DFT results

Within rSCAN, BaInAgSSe2 [Cmcm, #63] (remark: doubtful: it includes the strain energy of another functional's geometry) is found to have a formation enthalpy of -1.1 eV per atom. Within MACE-MPA-0+D3(BJ) (machine-learned potential), LaBrI2 [Cmcm, #63] is found to have a formation enthalpy of -2.1 eV per atom. Within MS-PBEl, Sc3Ga2N5 [Immm, #71] (remark: doubtful: it includes the strain energy of another functional's geometry) is found to have a formation enthalpy of -1.0 eV per atom. Within r2SCAN, ScBiO3 [P21/c, #14] is found to have a formation enthalpy of -2.5 eV per atom. In the lab, MgTiO3 (geikielite, rhombohedral, R-3) shows a formation enthalpy of -1573 kJ/mol (298 K). MgTiO3 [P-1, #2] was studied in SevenNet-l3i5 (machine-learned potential), where its formation enthalpy equals -2.9 eV per atom. Within rev-vdW-DF2, Ta2Ni2GeSi [Pmc21] (remark: doubtful: it includes the strain energy of another functional's geometry) is found to have a formation enthalpy of -0.5 eV per atom. Measurements on Ga2S3 (Cc) find a formation enthalpy of -516 kJ/mol (298 K, thermochemical tables). Within LDA, hexagonal Ga2S3 [P61, #169] (remark: doubtful: it includes the strain energy of another functional's geometry) is found to have a formation enthalpy of -0.8 eV per atom. Within MS-B86bl, Hf2ZrTi3Sn3 [Amm2] is found to have a formation enthalpy of -0.4 eV per atom. Within HSE06+D3(BJ), an atomically thin sheet of Nb2WS4Se2 [Cm, #8] (layer number N = 1) (remark: doubtful: it includes the strain energy of another functional's geometry) is found to have a formation enthalpy of -0.9 eV per atom. Within OFR2, Zr4GaB [P4/mcc, #124] (remark: doubtful: it includes the strain energy of another functional's geometry) is found to have a formation enthalpy of -0.4 eV per atom. Pb2SSe [P4/nmm] was studied in r2SCAN, where its formation enthalpy equals -0.7 eV per atom. Within PBEsol, Pd6Pt2In [Immm, #71] is found to have a formation enthalpy of -0.2 eV per atom.